Simulation summary

Crystal; Space group; Case; measured; Functional; Remark; Result
NaAcTe2; -; (11-20) slab, ~9 Å thick ({110} of the parent cubic lattice), outermost Ac replaced by La; -; HSE06 hybrid DFT; -; electron affinity 2.79 eV
KFeMo2O8 (10-10); P-3m1; 14.8 Å thick film; -; DFT (PBEsol); doubtful: two programs disagree under PBEsol; magnetic moment 0.42 μB per atom
TaNi2Ga; Fm-3m; -; -; DFT-LDA; -; "density of states within about 0.2 eV of the Fermi level 0.547 states/eV per atom; mean Fermi velocity 3.640 10⁵ m/s"
Y2OBr2; -; neutral V_Br (4-fold site) in a sheet, 20-atom host supercell; -; AM05; doubtful; work function 3.59 eV
RhPt2Ga2; P-3m1; neutral Ga-on-Pt antisite, 45-atom cell; -; HSE06 hybrid DFT; -; density of states within about 0.4 eV of the Fermi level 0.184 states/eV per atom
β-iron monoboride; Pnma; -; a = 5.505 Å (powder XRD, on the paper's own axes), density 6.75 g/cm³; DFT (PBEsol); -; "lattice constant a 5.349 Å; lattice constant b 2.942 Å; lattice constant c 3.969 Å; density 7.088 g/cm³; mean distance to the nearest neighbour 1.958 Å; shortest distance between two atoms 1.792 Å"
ordered AgAlS0.5Te1.5; C2; As_S, substitution level 1/4; -; r2SCAN meta-GGA; -; "net spin moment of the cell 1 μB; largest spin moment on one atom 0.236 μB"
Ni3AuO; Pm-3m; neutral Ni_Au, vs. pure elements, 35 atoms/cell; -; r2SCAN meta-GGA; -; formation energy 0.68 eV
Cr3Ir; Pm-3n; Zn substituting for Ir, 1 in 8; -; optPBE-vdW; -; density of states within about 0.4 eV of the Fermi level 1.355 states/eV per atom
In3GaAl2P6; Pm; neutral P_Al (site 1 of 2), 24-atom host supercell; -; HSEsol; -; "theoretical widest gap near the Fermi level 0.378 eV; theoretical gap between filled and empty levels 0.215 eV"
HfAgCuIn; -; (110) slab, t ≈ 14 Å, outermost Ag atoms replaced with Li; -; HSE06 hybrid DFT; -; work function 3.84 eV
B2 uranium antimonide (110); -; 15.6 Å thick film; -; r2SCAN meta-GGA; -; magnetic moment 1.54 μB per atom
MnNi3; I4/mmm; (100) surface, 8.8 Å film; -; MEAM (force field); -; surface energy 1.90 J/m²
Mn2FeCo (100); I-4m2; 5.2 Å thick film; -; DFT (PBEsol); doubtful; surface energy 3.56 J/m²
In2AlNP2 (010); Imm2; 3.9 Å thick film; -; DFT-LDA; -; theoretical smallest direct gap 0.666 eV
Fe6CoPd3Ni2; P4mm; Cu_Pd (site 3 of 3), 8.33% Cu-doped; -; r2SCAN meta-GGA; -; "density of states within about 0.4 eV of the Fermi level 0.661 states/eV per atom; spin polarisation near the Fermi level -61.09 %; net spin moment of the cell 89.94 μB; largest spin moment on one atom 3.212 μB"
ordered AgAl0.25Ga0.75Se2; P1; -; -; r2SCANh; -; theoretical band gap 1.75 eV
ordered Cd0.25Zn0.75O; I-42m; -; Cd0.25Zn0.75O (alloy, P63mc): band gap 2.46 eV (film, near-band-edge luminescence); HSE06 hybrid DFT; -; theoretical band gap 1.88 eV
Hf8Sn (110); I4/mmm; 13.4 Å thick film; -; DFT (PBEsol); -; work function 4.24 eV
ordered In0.5Ga0.5S; P63mc; ultrathin sheet, 1 monolayer; -; r2SCAN+D3(BJ); -; hole mass (harmonic mean over directions) 3.497 m_e
BaSn2Ge2; I4/mmm; (100) surface, 4.9 Å film; -; HSE06 hybrid DFT; doubtful: it includes the strain energy of another functional's geometry; surface energy 0.38 J/m²
ZrZn3; P63/mmc; W_Zr, substitution level 1/6; -; r2SCAN+SOC; -; substitution energy 2.59 eV
delta-lithium aluminum oxide (110); -; 8.2 Å thick film; -; SCAN+rVV10; doubtful: it includes the strain energy of another functional's geometry; surface energy 2.39 J/m²
Rb2KTeH; P4/mmm; neutral Te vacancy, 40-atom cell; -; r2SCAN meta-GGA; -; "theoretical widest gap near the Fermi level 2.180 eV; theoretical gap between filled and empty levels 0.554 eV"
Zr2PbC MAX phase; -; neutral V_C, 32-atom host supercell; -; HISS; -; density of states within about 0.4 eV of the Fermi level 0.409 states/eV per atom
CrMoAs2 (110); Pmc21; 8.7 Å thick film; -; DFT (PBEsol); doubtful; work function 4.86 eV
Ti2Fe; I4/mmm; (110) surface, 12.5 Å film; -; rev-vdW-DF2; -; density of states within about 0.2 eV of the Fermi level 0.981 states/eV per atom
Au4Ag3Sn2; C2/m; -; -; HSE06 hybrid DFT; -; theoretical band gap 0.00 eV
Ba2VS4; I4/mmm; -; -; HSE06 hybrid DFT; -; "density of states within about 0.4 eV of the Fermi level 0.237 states/eV per atom; spin polarisation near the Fermi level 86.92 %; largest spin moment on one atom 1.407 μB"
Ge7Si2C3; Cm; neutral C vacancy (site 2 of 3), 36-atom cell; -; DFT (PBEsol); -; density of states within about 0.4 eV of the Fermi level 0.169 states/eV per atom
Ti2MnFe; Fm-3m; neutral Mn_Ti, 32-atom host supercell; -; optPBE-vdW; -; "density of states within about 0.4 eV of the Fermi level 0.845 states/eV per atom; spin polarisation near the Fermi level -26.58 %; net spin moment of the cell 0.697 μB; largest spin moment on one atom 2.244 μB"
Hf2NbTe2; I4/mmm; neutral Hf vacancy, 25-atom cell, from the pure elements; -; r2SCAN+D3(BJ); -; formation energy 3.12 eV